Computed values

At the r²SCAN level, Y8InSb3Te4 (R-3m) shows a volume of 29.9 Å³ per atom.
When CaB6 (Pm-3m) is measured, the volume is 10.21 Å³/atom (diffraction). According to GGA-PBEsol, CaB₆ (calcium boride) (Pm-3m) has a volume of 10.0 Å³ per atom.
According to r²SCAN, Hf₂Ta₂C₃ (C2/m) has a volume of 13.3 Å³ per atom.
At the GGA-PBEsol level, Sr2UMgO6 (Fm-3m) shows a volume of 13.8 Å³ per atom.
According to MACE-MPA-0 (machine-learned potential), Fe₈GaN₄ (I4/m) has a volume of 9.6 Å³ per atom.
At the SevenNet-0 (machine-learned potential) level, Zr₆N (P-31m) shows a volume of 21.3 Å³ per atom.
Experimentally, ZnS (4-layer polytype, P63mc) has a volume of 19.81 Å³/atom (diffraction). At the PET-OMat-S (machine-learned potential) level, ZnS (zinc(II) sulfide) (P3m1) shows a volume of 20.2 Å³ per atom.
At the MACE-MPA-0 (machine-learned potential) level, Ag₅SbO₄Se (P4/nmm) shows a volume of 18.1 Å³ per atom.
At the r²SCAN+D3(BJ) level, C₁₀H₂₄P₂O₄ (C2/m) (under 2 GPa pressure) shows a volume of 8.1 Å³ per atom.
At the r²SCAN+D3(BJ) level, CI2Se4 (Pna21) (at 2 GPa) shows a volume of 27.0 Å³ per atom.
According to GGA-PBEsol, Zn8S6TeSe (Pm) has a volume of 20.6 Å³ per atom.
At the GGA-PBEsol level, ScCr2AlO6 (R3) (+0.8% uniaxial strain along [0001]) shows a volume of 9.8 Å³ per atom.
According to LDA, MgLa2Zn3Al4 (P-4m2) has a volume of 19.7 Å³ per atom.
According to GGA-PBEsol, PuCo₂Si₂ (Fmmm) (+1.5% [100] uniaxial strain) has a volume of 14.3 Å³ per atom.
According to r²SCAN+D3(BJ), Ga3B3N4As2 (Amm2) has a volume of 14.0 Å³ per atom.
According to r²SCAN, Hf₃TiBi₂As₂ (P-6m2) has a volume of 21.8 Å³ per atom.
At the r²SCAN level, Sn7S5SeTe (R3m) shows a volume of 26.5 Å³ per atom.
At the GGA-PBEsol level, MnAl₂Si (P6₃/mmc) shows a volume of 13.5 Å³ per atom.
According to LDA, MoSe₂ (molybdenum(IV) selenide) (Pa-3) (remark: doubtful) has a volume of 19.2 Å³ per atom.
According to MACE-MPA-0 (machine-learned potential), PbCdSSe (Cm) has a volume of 27.5 Å³ per atom.
At the GGA-PBEsol level, Cu6Hf2TaAs6 (P-31m) (-1.5% biaxial strain in the (11-20) plane) shows a volume of 16.2 Å³ per atom.
According to r²SCAN, TiFe₆Ge₄Si₂ (P6/mmm) (remark: doubtful: this method may have relaxed the cell to another structure than the given one) has a volume of 13.2 Å³ per atom.
According to SOGGA, Li₄Ag (I4/m) has a volume of 16.6 Å³ per atom.
As measured, unstrained VCo3 (P6/mmm) has a volume of 11.21 Å³/atom (diffraction). According to MEAM (force field), VCo₃ (P6₃/mmc) ((0001) plane strained biaxially by +3%) has a volume of 11.6 Å³ per atom.
According to GGA-PBEsol, Y₂NiGe₃ (P6/mmm) ((11-20) plane strained biaxially by -1.5%) has a volume of 18.7 Å³ per atom.
At the PET-OMat-S (machine-learned potential) level, Mn4Fe2InGa (Pmmm) shows a volume of 13.1 Å³ per atom.
At the GGA-PBEsol level, Ba₂CuAs₂ (Cmc2₁) shows a volume of 30.4 Å³ per atom.
According to HISS, Ca₃Ag₂Ga (P4/mmm) ((100) plane strained biaxially by +1%) has a volume of 26.4 Å³ per atom.
Measurements on U3Si (Pm-3m) find a volume of 20.52 Å³/atom (diffraction). At the MS-PBEl level, L12 triuranium silicide shows a volume of 18.2 Å³ per atom.
At the GGA-PBEsol level, PtRu5Al6 (Cmmm) shows a volume of 13.2 Å³ per atom.
At the MACE-MPA-0 (machine-learned potential) level, LaMoN₂ (R-3m) shows a volume of 13.3 Å³ per atom.
According to SevenNet-l3i5 (machine-learned potential), Sc6AsP2Sb3 (C2/m) (-0.5% biaxial strain in the (010) plane) has a volume of 22.2 Å³ per atom.